Experiment gives ScSi (Cmcm) a = 3.988, b = 9.882, c = 3.659 Å (powder, experimental cell quoted from ICSD 42946, on the paper's own axes). DFT (LDA) predicts that CrB-type ScSi (Cmcm) has a lattice constant a of 3.909 Å, a cell length b of 9.732 Å and a unit-cell parameter c of 3.610 Å.
Measurements on Y (P63/mmc) find a = 3.65, c = 5.73 Å (hcp, 298 K). rVV10 gives hcp yttrium a lattice constant a of 3.647 Å and a unit-cell parameter c of 5.675 Å.
Measurements on SrTiO3 (Pm-3m) find a = 3.905 Å (perovskite, 298 K, cubic or pseudocubic cell). rVV10 predicts that cubic STO (Pm3̄m) has a lattice constant a of 3.947 Å.
In experiments on Th3Si2 (P4/mbm), a = 7.84, c = 4.152 Å (x-ray diffraction). revPBE gives Th₃Si₂ (P4/mbm) a lattice constant a of 7.874 Å and a unit-cell parameter c of 4.179 Å.
Experiment gives BaBr2 (Pnma) a = 8.276, b = 4.956, c = 9.919 Å (quoted from Brackett et al., on the paper's own axes). revTPSS gives orthorhombic BaBr2 (Pnma) a lattice constant a of 8.278 Å, a cell length b of 4.982 Å and a unit-cell parameter c of 9.959 Å.
Measurements on GaBO3 (R-3c) find a = 4.566, c = 14.176 Å (100 K, diffraction). DFT-HSE06 gives calcite-type gallium borate a lattice constant a of 4.568 Å and a unit-cell parameter c of 14.237 Å.
vdW-DF3-opt2 predicts that Rh₂TiSn (I4/mmm) has a lattice constant a of 4.112 Å and a unit-cell parameter c of 7.340 Å.
As measured, W18O49 (P2/m) has a = 18.318, b = 3.783, c = 14.028 Å (diffraction structure refinement, on the paper's own axes). RPBE predicts that gamma-tungsten oxide (W₁₈O₄₉) has a lattice constant a of 14.276 Å, a cell length b of 3.830 Å, a unit-cell parameter c of 17.969 Å and a beta of 110.68 deg.
rev-vdW-DF2 gives o-lithium tetrahydroborate a lattice constant a of 7.068 Å, a cell length b of 4.362 Å and a unit-cell parameter c of 6.576 Å.
As measured, BAs (F-43m) has a = 4.777 Å. DFT-HSE06 predicts that cubic BAs (F-43m) has a lattice constant a of 4.771 Å.
Measurements on K2Mg(CO3)2 (R-3m) find a = 5.154, c = 17.288 Å (single crystal, synchrotron single-crystal XRD). r²SCAN+D3 predicts that K2Mg(CO3)2 (R-3m) has a lattice constant a of 5.140 Å and a unit-cell parameter c of 16.976 Å.
As measured, CsBi3Se5 (Pnma) has a = 22.74, b = 4.171, c = 12.472 Å (293 K, diffraction, on the paper's own axes). r²SCAN0 gives CsBi₃Se₅ (Pnma) a lattice constant a of 22.907 Å, a cell length b of 4.161 Å and a unit-cell parameter c of 12.453 Å.
When ThO2 (Fm-3m) is measured, a = 5.6 Å. DFT-PBE gives thorianite (thoria) a lattice constant a of 5.620 Å.
Measurements on CaIrO3 (Cmcm) find a = 3.143, b = 9.882, c = 7.302 Å (diffraction, on the paper's own axes). DFT (LDA) gives post-perovskite calcium iridate a lattice constant a of 3.145 Å, a cell length b of 9.542 Å and a unit-cell parameter c of 7.182 Å.
As measured, HoRh (Pm-3m) has a = 3.377 Å (CsCl type, 298 K). vdW-DF2 gives HoRh (Pm-3m) a lattice constant a of 3.493 Å.
In the lab, LuCoC2 (Amm2) shows a = 3.421, b = 4.488, c = 5.989 Å (295 K, powder X-ray diffraction, on the paper's own axes). DFT (LDA) gives LuCoC₂ (Amm2) a lattice constant a of 3.355 Å, a cell length b of 4.412 Å and a unit-cell parameter c of 5.807 Å.
DFT-PBE predicts that TaCl₃ (tantalum trichloride) (C2/m) has a lattice constant a of 6.273 Å, a cell length b of 9.916 Å, a unit-cell parameter c of 7.151 Å and a beta of 98.03 deg.
Measurements on Co (P63/mmc) find a = 2.5, c = 4.1 Å (hcp, 298 K). RPBE gives hcp Co (P63/mmc) a lattice constant a of 2.517 Å and a unit-cell parameter c of 4.072 Å.
In experiments on LiZnN (F-43m), a = 4.877 Å (C1_b, ordered). SCAN gives LiZnN (F-43m) a lattice constant a of 4.856 Å.
As measured, Bi2S3 (Pnma) has a = 11.345, b = 3.994, c = 11.193 Å (diffraction, on the paper's own axes). DFT-PBE gives bismuthinite (bismuth(III) sulfide) a lattice constant a of 11.852 Å, a cell length b of 4.020 Å and a unit-cell parameter c of 11.184 Å.
When Ni3Sn4 (C2/m) is measured, a = 12.214, b = 4.06, c = 5.219 Å (diffraction, on the paper's own axes). revPBE+D3 gives Ni₃Sn₄ (C2/m) (remark: D3 may have made this false) a lattice constant a of 12.096 Å, a cell length b of 4.028 Å, a unit-cell parameter c of 5.197 Å and a beta of 105.47 deg.
Experimentally, YPt3 (Pm-3m) has a = 4.069 Å (X-ray diffraction). r²SCAN+D4 gives L12 YPt3 (Pm-3m) a lattice constant a of 4.084 Å.
As measured, NaYbS2 (R-3m) has a = 3.901, c = 19.736 Å (diffraction). RPBE gives NaYbS₂ (R3̄m) a lattice constant a of 4.019 Å and a unit-cell parameter c of 20.258 Å.
Measurements on LuIr2 (Fd-3m) find a = 7.443 Å (diffraction). optB88-vdW predicts that C15 LuIr₂ has a lattice constant a of 7.511 Å.
Measurements on ThN (Fm-3m) find a = 5.16 Å. DFT-PBE gives rock-salt ThN (Fm-3m) a lattice constant a of 5.173 Å.
In the lab, Ni2ZrSn (Fm-3m) shows a = 6.27 Å (MnCu2Al type (Heusler), X-ray powder diffraction). BEEF-vdW gives Heusler Ni₂ZrSn a lattice constant a of 6.338 Å.
In the lab, Tl2O3 (Ia-3) shows a = 10.591 Å (cubic). DFT-HSE06 predicts that cubic thallic oxide has a lattice constant a of 10.555 Å.
In experiments on CdSiO3 (P21/c), a = 6.946, b = 7.256, c = 15.07 Å (on the paper's own axes). AM05 predicts that CdSiO3 (P21/c) has a lattice constant a of 7.001 Å, a cell length b of 7.295 Å, a unit-cell parameter c of 15.125 Å and a beta of 95.23 deg.
As measured, Li2Te (Fm-3m) has a = 6.51 Å (cF12). optB86b-vdW gives antifluorite Li2Te (Fm-3m) a lattice constant a of 6.490 Å.
As measured, MnB (Pnma) has a = 5.58, b = 2.98, c = 4.15 Å (room-temperature XRD, on the paper's own axes). HSEsol predicts that FeB-type manganese monoboride has a lattice constant a of 5.764 Å, a cell length b of 2.926 Å and a unit-cell parameter c of 4.229 Å.
As measured, Ba2YInTe5 (Cmc21) has a = 4.514, b = 20.087, c = 14.093 Å (153 K, X-ray diffraction, on the paper's own axes). DFT-r2SCAN gives Ba₂YInTe₅ (Cmc2₁) a lattice constant a of 4.573 Å, a cell length b of 20.532 Å and a unit-cell parameter c of 14.333 Å.
As measured, GaAsO4 (P3121) has a = 4.997, c = 11.386 Å (experimental value quoted from Cambon et al.). DFT-HSE06 gives alpha-quartz-type gallium orthoarsenate a lattice constant a of 5.088 Å and a unit-cell parameter c of 11.495 Å.